Formula	Symmetry	Functional	Theoretical band gap [eV]	expt.
Ba2La2MgTi3O12	R-3m	r2SCANh	3.72	-
Pt3Y3As2	P-62m	r2SCAN	0.00	-
BaLu2S4	Amm2	HSE06	2.68	-
Mn3NiN	P4/nmm	HSE06	0.00	-
NiMnO4H2	P21/c	r2SCAN	0.40	-
rhombohedral cadmium titanate	-	HSE06	4.66	CdTiO3 (R-3): band gap 4.0 eV (film, 151.04 nm, UV-Vis transmission)
ZrPt2F8	I422	HSE06	3.16	-
NaH2BCO5	P21	HSE06	7.71	-